Calculated properties

| Formula | Space group | Case | Theory | Result | experiment |
|---|---|---|---|---|---|
| cinnabar HgTe | - | - | HSE | a-axis length 4.724 angstrom; c-axis lattice parameter 10.34 angstrom; density 8.180 g/cm3; average nearest-neighbor distance 2.695 angstrom; shortest Hg–neighbor distance in the first coordination shell 2.695 angstrom; distance from Hg to its farthest first-shell neighbor 2.695 angstrom | HgTe (F-43m): density 8.08 g/cm³ (single crystal, 298 K) |
| Ca2MoO5 | C2 | at 3 GPa | HSE | a-axis length 10.33 angstrom; unit cell dimension b 4.280 angstrom; c-axis lattice parameter 6.385 angstrom; density 3.651 g/cm3; average nearest-neighbor distance 1.932 angstrom; shortest Ca–neighbor distance in the first coordination shell 2.239 angstrom | - |
| Ag6In | C2/m | - | r²SCAN | a-axis length 9.225 angstrom; unit cell dimension b 4.172 angstrom; c-axis lattice parameter 6.582 angstrom; density 10.10 g/cm3; average nearest-neighbor distance 2.895 angstrom; lattice angle β of the conventional cell 98.45 deg | - |
| KTlS | P21/m | - | HSE | a-axis length 6.169 angstrom; unit cell dimension b 4.572 angstrom; c-axis lattice parameter 7.559 angstrom; density 4.696 g/cm3; average nearest-neighbor distance 2.915 angstrom; lattice angle β of the conventional cell 113.9 deg | - |
| BaGeAs | P-6m2 | - | r²SCAN | a-axis length 4.588 angstrom; c-axis lattice parameter 4.783 angstrom; density 5.425 g/cm3; average nearest-neighbor distance 2.956 angstrom | - |
| Mg2ScWO6 | R3 | - | r²SCAN | a-axis length 5.180 angstrom; c-axis lattice parameter 14.04 angstrom; density 5.700 g/cm3; average nearest-neighbor distance 1.991 angstrom; mean interatomic distance between oxygen and its 4 nearest neighbouring atoms 2.081 angstrom | - |
| Al4Sb3As | R-3m | at 3 GPa | r²SCAN | a-axis length 3.853 angstrom; c-axis lattice parameter 39.72 angstrom; density 5.348 g/cm3; average nearest-neighbor distance 2.735 angstrom; shortest Al–neighbor distance in the first coordination shell 2.637 angstrom; distance from Al to its farthest first-shell neighbor 2.856 angstrom | - |
| InGaBAlP4 | Pm | [001] axis strained uniaxially by -3.6% | HSE | a-axis length 6.533 angstrom; unit cell dimension b 3.810 angstrom; c-axis lattice parameter 6.405 angstrom; density 3.801 g/cm3; average nearest-neighbor distance 2.188 angstrom; shortest P–neighbor distance in the first coordination shell 1.977 angstrom | - |
| orpiment (As2S3) | - | - | r2SCAN+D3(BJ) | a-axis length 4.290 angstrom; unit cell dimension b 9.626 angstrom; c-axis lattice parameter 12.18 angstrom; density 3.460 g/cm3; average nearest-neighbor distance 2.266 angstrom; lattice angle β of the conventional cell 110.1 deg | a = 4.263, b = 9.606, c = 12.184 Å (monoclinic alpha (orpiment), 300 K, P21/c setting, synchrotron powder XRD, on the paper's own axes), density 3.49 g/cm³ (auripigment (orpiment)) |
| In4NSb3 | Pmm2 | - | r²SCAN | a-axis length 4.334 angstrom; unit cell dimension b 8.861 angstrom; c-axis lattice parameter 6.057 angstrom; density 5.986 g/cm3; average nearest-neighbor distance 2.504 angstrom; mean interatomic distance between antimony and its 4 nearest neighbouring atoms 2.820 angstrom | - |
| YAgS2 | C2/m | - | HSE | a-axis length 14.98 angstrom; unit cell dimension b 4.029 angstrom; c-axis lattice parameter 6.978 angstrom; density 4.598 g/cm3; average nearest-neighbor distance 2.576 angstrom; lattice angle β of the conventional cell 116.5 deg | - |
| GeSi7 | I-42m | - | r²SCAN | a-axis length 5.465 angstrom; c-axis lattice parameter 10.93 angstrom; density 2.740 g/cm3; average nearest-neighbor distance 2.359 angstrom; shortest Ge–neighbor distance in the first coordination shell 2.397 angstrom; distance from Ge to its farthest first-shell neighbor 2.397 angstrom | - |
| HfZrS2Te2 | P-3m1 | biaxially strained by +1% in the (0001) plane | r2SCAN+rVV10 | a-axis length 3.832 angstrom; c-axis lattice parameter 12.66 angstrom; density 6.075 g/cm3; average nearest-neighbor distance 2.732 angstrom; shortest Hf–neighbor distance in the first coordination shell 2.858 angstrom; distance from Hf to its farthest first-shell neighbor 2.858 angstrom | - |
| CsSnTeS2 | P1 | - | r²SCAN | a-axis length 7.181 angstrom; unit cell dimension b 7.781 angstrom; c-axis lattice parameter 7.919 angstrom; density 3.954 g/cm3; average nearest-neighbor distance 2.658 angstrom | - |
| HfZr3Sn2N2 | P3m1 | - | r²SCAN | a-axis length 3.292 angstrom; c-axis lattice parameter 14.60 angstrom; density 8.696 g/cm3; average nearest-neighbor distance 2.465 angstrom | - |
| C2N2 | Pbca | at 2 GPa | HSE06+D3 | a-axis length 5.742 angstrom; unit cell dimension b 6.811 angstrom; c-axis lattice parameter 5.931 angstrom; density 1.490 g/cm3; average nearest-neighbor distance 1.152 angstrom; shortest C–neighbor distance in the first coordination shell 1.152 angstrom | - |